lithium tin lead telluride Li<sub>2</sub>Sn<sub>3</sub>PbTe<sub>6</sub> in C2/m, using the Li<sub>2</sub>Sn<sub>3</sub>GeTe<sub>6</sub> cell parameters; DFT (PBEsol); density of states within about 0.4 eV of the Fermi energy: 0.327 states/eV per atom
Sb4Te3 in R-3m, -4.5% uniaxial strain along [11-20], other dimensions held; r2SCAN+D4; strain energy per atom: 17.40 meV/atom; uniaxial tensile stress (negative in compression): -3.965 GPa
CoTeCl in C2/m; HSE06 hybrid DFT; theoretical VBM–CBM gap: 1.60 eV
thulium lead boride Tm<sub>3</sub>PbB in Pm-3m; PET-OMat-S (machine-learned potential) (remark: without LO-TO splitting); highest phonon wavenumber at q = 0 (without LO–TO splitting): 415 1/cm
Cu-Ni-Al compound Cu<sub>4</sub>NiAl<sub>5</sub> in P4/mmm; HSE06 hybrid DFT; formation enthalpy: -0.29 eV per atom
cubic perovskite RbUO<sub>3</sub>; SevenNet-l3i5 (machine-learned potential) (remark: without LO-TO splitting); highest phonon wavenumber at q = 0 (without LO–TO splitting): 356 1/cm
ZnHg<sub>2</sub>SSe<sub>2</sub> in P3m1, 6 GPa; HSE12s; density of states within about 0.2 eV of the Fermi energy: 0.268 states/eV per atom
GaSc2InN4 in P2/m; DFT (PBEsol); V/N: 11.1 Å³ per atom
titanium iron palladium antimonide Ti<sub>2</sub>FePdSb<sub>2</sub> in I-42d; PET-OMAD-S (machine-learned potential); V/N: 17.8 Å³ per atom
Ni-Cu-Al compound Ni<sub>2</sub>CuAl in P4/mmm; HISS; V/N: 11.2 Å³ per atom
Ti-Nb-Ni-Cu compound TiNb<sub>2</sub>NiCu<sub>6</sub> in P4mm; PET-OMat-S (machine-learned potential); formation enthalpy: 0.01 eV per atom
Ir7Zn in Fm-3m; DFT (PBEsol); V/N: 14.0 Å³ per atom
FeRhAl2 in P4/mmm; DFT-LDA (remark: doubtful: it includes the strain energy of another functional's geometry); formation enthalpy: -0.76 eV per atom
Ga<sub>2</sub>Al<sub>4</sub>P<sub>3</sub>Sb<sub>3</sub> in Pmm2; DFT (PBEsol); formation enthalpy: -0.24 eV per atom
Mg<sub>2</sub>TiO<sub>4</sub> (dimagnesium titanate) in I-42d; DFT-LDA; theoretical smallest valence-to-conduction band gap at the same k-point: 4.272 eV
strontium indium germanide Sr<sub>3</sub>In<sub>2</sub>Ge<sub>4</sub> in C2/m; DFT (PBEsol); density of states within about 0.2 eV of the Fermi energy: 0.154 states/eV per atom
cesium iridium bromide Cs<sub>2</sub>IrBr<sub>5</sub> in P4/mmm; DFT-LDA; V/N: 32.6 Å³ per atom
chalcopyrite magnesium silicon arsenide, biaxially strained by -3% in the (100) plane; DFT (PBEsol); median energy of optical excitations: 3.940 eV; strain energy per atom: 12.37 meV/atom; mean biaxial stress (tension positive): -2.869 GPa
W-Ni-Ga compound W<sub>6</sub>NiGa in Pm-3; HSE06 hybrid DFT; theoretical VBM–CBM gap: 0.00 eV
Ag4Ni5 in I4/mmm; r2SCAN meta-GGA; V/N: 13.6 Å³ per atom
Ti-Zn-Ga compound TiZnGa in P6<sub>3</sub>/mmc; DFT-LDA; V/N: 14.4 Å³ per atom
Ni<sub>2</sub>Pd<sub>2</sub>SbAs in P4mm; vdW-DF-cx; density of states within about 0.2 eV of the Fermi energy: 0.769 states/eV per atom
stannite Cu<sub>2</sub>ZnGeTe<sub>4</sub>, biaxially strained by +1% in the (110) plane, cell otherwise fixed; HSE06 hybrid DFT; theoretical VBM–CBM gap: 0.30 eV
MoN (molybdenum mononitride) in P6<sub>3</sub>/mmc, biaxially strained by -0.5% in the (11-20) plane; CHGNet 0.3.0 (machine-learned potential); V/N: 10.2 Å³ per atom; vs expt.: unstrained MoN (P63mc): volume 10.01 Å³/atom (diffraction)
Ca<sub>3</sub>TeO<sub>6</sub> (tricalcium tellurate) in R-3; DFT (PBEsol); static dielectric constant κ: 14.0
Ti3Sn in Pm-3m, -1.2% biaxial strain in the (110) plane; rev-vdW-DF2; theoretical VBM–CBM gap: 0.00 eV
Fe2Pt2MnNi2 in C2/m; PET-OMat-S (machine-learned potential) (remark: without LO-TO splitting); highest phonon wavenumber at q = 0 (without LO–TO splitting): 259 1/cm
ruthenium indium oxide RuInO<sub>4</sub> in P2<sub>1</sub>/c; DFT (PBEsol); density of states within about 0.4 eV of the Fermi energy: 0.609 states/eV per atom; degree of spin polarisation around E<sub>F</sub>: -5.59 %; largest local spin magnetic moment μ<sub>spin</sub>: 0.593 Bohr magnetons
hafnium niobium fluoride HfNbF<sub>6</sub> in P4/mmm, P4/mmm ordered phase, 33% dissimilar pairs; r2SCAN meta-GGA (remark: doubtful); configurational energy (Fm-3m ordering taken as zero): 16.64 meV/atom
NbIr2Al5 in I4/mmm, on the lattice of NbNi2Al5; HSE06 hybrid DFT; density of states within about 0.2 eV of the Fermi energy: 0.048 states/eV per atom; G<sub>VRH</sub>: 139.6 GPa; Young's modulus (Voigt–Reuss–Hill average): 348.1 GPa; elastic constant C<sub>11</sub>: 414.1 GPa; elastic constant C<sub>12</sub>: 149.4 GPa; elastic constant C<sub>13</sub>: 150.3 GPa
vanadium tungsten carbide V<sub>3</sub>WC<sub>4</sub> in P4/mmm; r2SCAN meta-GGA (remark: doubtful); Debye temperature Θ<sub>D</sub> from the average sound velocity: 806.6 K
AlPS<sub>2</sub>Se<sub>2</sub> in P1; DFT (PBEsol); G<sub>VRH</sub>: 14.70 GPa; Young's modulus (Voigt–Reuss–Hill average): 36.22 GPa; ν<sub>VRH</sub>: 0.232; longitudinal wave velocity of the polycrystalline aggregate: 3.594 km s⁻¹; transverse acoustic velocity v<sub>T</sub> in polycrystalline form: 2.123 km s⁻¹